{"compound": "L12 Fe3Ga", "space_group": "Pm-3m", "system": "-1.5% biaxial strain in the (001) plane", "method": "DFT-PBEsol", "volume per atom [Å³/atom]": 11.7, "observed": "unstrained Fe3Ga (Pm-3m): volume 12.45 Å³/atom (diffraction)"}
{"compound": "Se", "space_group": "Pmma", "method": "vdW-DF-cx", "remark": "doubtful: it relaxed to a cell whose proportions differ from the given one's by over 8%", "volume per atom [Å³/atom]": 22.1, "observed": "Se (P21/c): volume 28.47 Å³/atom (173 K, diffraction)"}
{"compound": "InScO3", "space_group": "C2/m", "method": "MACE-MPA-0 (machine-learned potential)", "volume per atom [Å³/atom]": 13.0}
{"compound": "Pt2Cu3Al5", "space_group": "P4/mmm", "system": "+0.75% equibiaxial strain in (001)", "method": "DFT-PBE", "volume per atom [Å³/atom]": 14.1}
{"compound": "double perovskite MgPb2TeO6", "space_group": "Fm-3m", "system": "+1% equibiaxial strain in (001)", "method": "CHGNet 0.3.0 (machine-learned potential)", "volume per atom [Å³/atom]": 13.3, "observed": "unstrained MgPb2TeO6 (Fm-3m): volume 12.72 Å³/atom (diffraction)"}
{"compound": "orthorhombic CaTiO3", "space_group": "Pnma", "method": "rigid-ion Morse (force field)", "volume per atom [Å³/atom]": 11.2, "observed": "volume 11.18 Å³/atom (diffraction)"}
{"compound": "GeAs2S2Te2", "space_group": "Cm", "system": "at 6 GPa", "method": "DFT-PBEsol", "volume per atom [Å³/atom]": 21.6}
{"compound": "PNbS4", "space_group": "I-4", "system": "+2% equibiaxial strain in (001)", "method": "DFT-PBE", "volume per atom [Å³/atom]": 28.0}
{"compound": "ZrTiGe2", "space_group": "Pmn21", "method": "vdW-DF-C09", "volume per atom [Å³/atom]": 17.2}
{"compound": "CdSnF6", "space_group": "R-3", "method": "PET-OMat-S (machine-learned potential)", "volume per atom [Å³/atom]": 16.7, "observed": "volume 15.06 Å³/atom (diffraction)"}
{"compound": "TaTe4", "space_group": "P4/mcc", "method": "DFT-r2SCAN", "volume per atom [Å³/atom]": 30.3, "observed": "TaTe4 (P4cc): volume 28.89 Å³/atom (diffraction)"}
{"compound": "chalcopyrite MgSiN2", "space_group": "I-42d", "system": "-1.2% biaxial strain in the (001) plane", "method": "DFT (LDA)", "volume per atom [Å³/atom]": 10.3}
{"compound": "In3Al2N5", "space_group": "I-4m2", "method": "MACE-MPA-0+D3(BJ) (machine-learned potential)", "volume per atom [Å³/atom]": 13.3}
{"compound": "Al5As4Sb", "space_group": "I-4m2", "system": "+0.5% equibiaxial strain in (001)", "method": "GFN1-xTB (tight binding)", "volume per atom [Å³/atom]": 22.5}
{"compound": "MgZnO2", "space_group": "Cm", "method": "rigid-ion Morse (force field)", "volume per atom [Å³/atom]": 11.8}
{"compound": "In3GaTe2Se2", "space_group": "C2", "system": "-1.6% [001] uniaxial strain", "method": "DFT-PBEsol", "volume per atom [Å³/atom]": 27.7}
{"compound": "LuPtSn", "space_group": "P-62m", "method": "DFT-PBE", "volume per atom [Å³/atom]": 21.3}
{"compound": "TiSiO4", "space_group": "Cmmm", "method": "revPBE", "volume per atom [Å³/atom]": 9.6}
{"compound": "InCuBr3", "space_group": "P21/c", "method": "DFT-PBEsol", "volume per atom [Å³/atom]": 24.6}
{"compound": "Mg2ZnO3", "space_group": "P-3m1", "system": "-1.6% [0001] uniaxial strain", "method": "r2SCAN+D4", "volume per atom [Å³/atom]": 9.3}
{"compound": "PtNiAl3", "space_group": "P3m1", "method": "PET-OMat-S (machine-learned potential)", "volume per atom [Å³/atom]": 15.1}
{"compound": "Sr2TiSnO6", "space_group": "P4mm", "method": "DFT (LDA)", "volume per atom [Å³/atom]": 12.3}
{"compound": "SnSi3", "space_group": "Pmma", "system": "+1.5% uniaxial strain along [010]", "method": "GFN1-xTB (tight binding)", "volume per atom [Å³/atom]": 24.4}
{"compound": "Pb5STe4", "space_group": "I4/mmm", "system": "-1% equibiaxial strain in (001)", "method": "MACE-MPA-0 (machine-learned potential)", "volume per atom [Å³/atom]": 33.3}
{"compound": "LaLi2In", "space_group": "Fm-3m", "system": "pressurized to 0.5 GPa", "method": "DFT-PBEsol", "volume per atom [Å³/atom]": 21.5}
{"compound": "Ga2AlPAs2", "space_group": "P3m1", "system": "+1.2% uniaxial strain along [0001]", "method": "DFT-PBE", "volume per atom [Å³/atom]": 22.9}
{"compound": "PbVCSn", "space_group": "P3m1", "system": "pressurized to 12 GPa", "method": "PET-OMat-S (machine-learned potential)", "volume per atom [Å³/atom]": 18.0}
{"compound": "Cs4HfSnCl12", "space_group": "R-3m", "system": "-1.5% equibiaxial strain in (10-10)", "method": "DFT-PBEsol", "volume per atom [Å³/atom]": 30.1}
{"compound": "La2Co3", "space_group": "Cmce", "method": "DFT-PBE", "volume per atom [Å³/atom]": 19.2, "observed": "volume 19.59 Å³/atom (diffraction)"}
{"compound": "Zr3Co8Al", "space_group": "R3m", "system": "-1.2% [0001] uniaxial strain", "method": "EAM (force field)", "volume per atom [Å³/atom]": 13.6}
{"compound": "spinel FeIn2S4", "method": "DFT-r2SCAN", "volume per atom [Å³/atom]": 21.4}
{"compound": "K2SbNbO6", "space_group": "Pmm2", "method": "DFT-PBEsol", "volume per atom [Å³/atom]": 12.6}